Computed values

Task: estimate the HSE06 result for CdBr3 in C2, monoclinic (remark: doubtful: it relaxed to a cell whose proportions differ from the given one's by over 8%).
Answer: calculated smallest direct gap 3.678 eV

Q: What does AK13 give for Pb6S3SeTe2 in C2/m, monoclinic?
A: The calculated smallest direct gap is 1.489 eV.

Task: estimate the HSE06+D3(BJ) result for Sn2GeSSe5 in P3m1 (+1.8% shear strain between [11-20] and [1-100]).
Answer: calculated smallest direct gap 1.019 eV, energy relative to the unstrained cell 0.956 meV/atom and shear stress 0.746 GPa

Q: What does HSE06+D3 give for Pb2CdI6 in P-31m?
A: The calculated smallest direct gap is 3.302 eV.

As measured, unstrained CdSnO3 (ilmenite, R-3) has a band gap of 3.07 eV.
Q: What does DD-r²SCANH give for ilmenite CdSnO3 in R-3 (+0.75% uniaxial strain along [11-20])?
A: The calculated smallest direct gap is 3.788 eV.

Q: What does B1WC give for InGa3P3As in Amm2, orthorhombic (uniaxially strained by +1% along [001])?
A: The calculated smallest direct gap is 1.734 eV.

Measurements on MoO3 (orthorhombic alpha-MoO3, Pnma) find a smallest direct gap of 3.2 eV (nanostructure, diffuse reflectance spectroscopy).
Task: estimate the HSE06 result for epsilon-MoO3 (biaxial ε_∥ = +4.5%, (001) plane).
Answer: calculated smallest direct gap 4.567 eV

Q: What does HSE06 give for Sc4GaN5 in I4/m (on the lattice of Sc4InN5)?
A: The calculated smallest direct gap is 2.474 eV.

Q: What does r2SCAN give for InAl2BN4 in P-42m, tetragonal (+3% biaxial (001) strain at constant perpendicular cell length)?
A: The calculated smallest direct gap is 2.120 eV.

Task: estimate the LDA result for Sc3BiSeTe5 in Cm, monoclinic (biaxial ε_∥ = -1%, (100) plane).
Answer: calculated smallest direct gap 0.665 eV

Task: estimate the r2SCAN result for NaScS2 in P-3m1, trigonal.
Answer: calculated smallest direct gap 2.817 eV

Task: estimate the r2SCAN result for SrSnHgO2Br2 in Cm.
Answer: calculated smallest direct gap 2.640 eV